Computed values

La2LuInO6 (space group R3) was studied in mBJ, where its computed band gap E_g equals 4.7 eV. Within DFT-r2SCAN, monoclinic Nb2TiHfSi4 (space group Pm) (+0.75% biaxial strain in the (100) plane) is found to have a computed band gap E_g of 0.0 eV. Within HSE06@PBE, hexagonal BaS (space group P63/mmc) (+2.4% uniaxial strain along [1-100], other dimensions held) is found to have a computed band gap E_g of 3.3 eV. In the lab, unstrained BaS (phase not stated) shows a band gap of 3.81 eV (2 K, indirect, X-Γ). Within GW (G0W0 from PBEsol), Li2SnN2 (space group P-3m1) (+3.38% shear strain between [0001] and [1-100]) is found to have a computed band gap E_g of 3.0 eV. Within DFT-PBE, Zn2STe (space group P3m1) is found to have a computed band gap E_g of 0.3 eV. Experimentally, ZnS0.5Te0.5 (alloy) has a band gap of 2.36 eV. Within DFT-PBEsol, rhombohedral TaTiC2 (space group R-3m) (-1.5% biaxial strain in the (0001) plane) is found to have a computed band gap E_g of 0.0 eV. Within DFT-PBE, pyrite-type GeO2 (at 12 GPa) is found to have a computed band gap E_g of 1.7 eV. Experimentally, GeO2 (rutile, P42/mnm) at ambient pressure has a band gap of 4.68 eV (10 K, optical absorption). Within DFT-r2SCAN, trigonal Mo5TaN6 (space group P3m1) is found to have a computed band gap E_g of 0.0 eV. Within DFT-PBEsol, rhombohedral Ta2AgLiO6 (space group R3) (-3% biaxial strain in the (0001) plane) is found to have a computed band gap E_g of 2.2 eV. Within PW91, orthorhombic GaScYN3 (space group Imm2) is found to have a computed band gap E_g of 1.0 eV. Within DFT-PBE, rhombohedral AlGa2InAs4 (space group R3m) is found to have a computed band gap E_g of 0.2 eV. zircon ThGeO4 was studied in DFT-r2SCAN, where its computed band gap E_g equals 4.7 eV.